DFT results

According to GGA-PBEsol, tetragonal Y$_{2}$GaN$_{3}$ (I4/mmm) (remark: without LO-TO splitting) has a highest Γ-point phonon frequency of 709 cm-1.
According to revPBE, tetragonal PbZrO$_{3}$ (lead zirconium oxide) (P4mm) (remark: doubtful: it includes the strain energy of another functional's geometry) has an E$_{form}$ of -2.29 eV per atom.
According to LDA, rhombohedral AuInSTe (R3m) has a calculated energy band gap of 0.00 eV.
According to GGA-PBEsol, rhombohedral InCu$_{3}$O$_{2}$ (R$\bar{3}$m) (at 10 GPa) has a lowest zone-center optical phonon frequency (negative if imaginary) of 62.75 cm-1.
According to GFN1-xTB (tight binding), hexagonal Rh (metallic rhodium) (P6$_{3}$/mmc) has a V/N of 14.3 Å^3/atom. Experimentally, Rh (Fm-3m) has a volume of 13.75 Å³/atom (diffraction).
At the LDA level, In2PSb (R3m) (at 8 GPa) shows a V/N of 25.7 Å^3/atom.
At the HSE06@PBE level, monoclinic In$_{3}$GaSe$_{4}$ (Pm) shows a calculated energy band gap of 0.95 eV.
At the GGA-PBE level, YCo9In2 (P4/mbm) shows a maximum spin magnetic moment on a single atom of 1.500 μ_B.
According to GGA-PBEsol, cubic Y2O3 (Ia-3) (-1% biaxial strain in the (001) plane) (remark: doubtful) has a reciprocal of the direction-averaged inverse hole effective mass of 4.666 m_e.
At the vdW-DF level, orthorhombic AlB$_{6}$As$_{7}$ (Fmm2) (remark: doubtful: it includes the strain energy of another functional's geometry) shows an E$_{form}$ of 0.40 eV per atom.
According to PET-OMat-S (machine-learned potential), monoclinic Au$_{10}$InBi (C2) has a bulk modulus K of 110 GPa.
According to GGA-PBE, orthorhombic PbCd$_{2}$SSe$_{2}$ (Imm2) has an electron effective mass of 0.38 m_e.
At the PET-OMat-S (machine-learned potential) level, Ru2B3C (Pmn21) (remark: without LO-TO splitting) shows a highest Γ-point phonon frequency of 881 cm-1.
At the optB88-vdW level, WMoTeSe3 (P1) (+2% uniaxial strain along [001], other dimensions held) shows an electron effective mass of 0.78 m_e.
At the MS2 level, tetragonal BaPd$_{2}$P$_{2}$ (P4/mmm) (remark: doubtful: it includes the strain energy of another functional's geometry) shows an E$_{form}$ of -0.80 eV per atom.
According to LDA, rhombohedral Hf$_{5}$CN$_{4}$ (R$\bar{3}$m) (ε$_{biax}$ = -0.75% in the (0001) plane) has an a of 3.155 Å, a c lattice constant of 39.03 Å, a volumetric mass density of 14.22 g/cm³, an average nearest-neighbour interatomic distance of 2.230 Å, a smallest first-neighbour distance of carbon of 2.236 Å and a longest C–neighbour distance in the first coordination sphere of 2.236 Å.
According to GGA-PBEsol, orthorhombic Pb$_{4}$SSe$_{2}$Te (Pmmm) has an E$_{form}$ of -0.48 eV per atom.
At the r²SCAN level, orthorhombic LaSb$_{3}$O$_{9}$ (C222$_{1}$) shows an electron effective mass of 0.53 m_e.
At the LDA level, tetragonal ScAg$_{2}$ (I4/mmm) (remark: doubtful: it includes the strain energy of another functional's geometry) shows an E$_{form}$ of -0.37 eV per atom.
At the MACE-MPA-0+D3(BJ) (machine-learned potential) level, monoclinic MgSn$_{5}$O$_{6}$ (Cm) shows a bulk modulus K of 49 GPa.
According to LDA, trigonal CuBe$_{2}$As$_{2}$ (P$\bar{3}$m1) has a volumetric mass density of 5.590 g/cm³, an average nearest-neighbour interatomic distance of 2.273 Å, an a of 3.587 Å, a c lattice constant of 6.167 Å and a mean bond length between the Cu site and its 6 nearest neighbours of 2.540 Å.
At the GGA-PBEsol level, rhombohedral Li$_{2}$TaNbO$_{6}$ (R3) (shear strain of +3% between the [1$\bar{1}$00] and [11$\bar{2}$0] directions) shows an electron effective mass of 0.97 m_e.
According to HSE06, tetragonal Hf$_{2}$NbTiO$_{8}$ (I$\bar{4}$2m) has a maximum spin magnetic moment on a single atom of 0.803 μ_B.
According to GGA-PBEsol, orthorhombic PdCuAuSn (Pmm2) (ε$_{biax}$ = -1.2% in the (100) plane) has a density of states within about 0.2 eV of the Fermi energy of 0.356 states/eV per atom, a total energy per atom referenced to zero strain of 2.609 meV per atom and a mean in-plane stress σ$_{∥}$ (positive = tensile) of -2.027 GPa.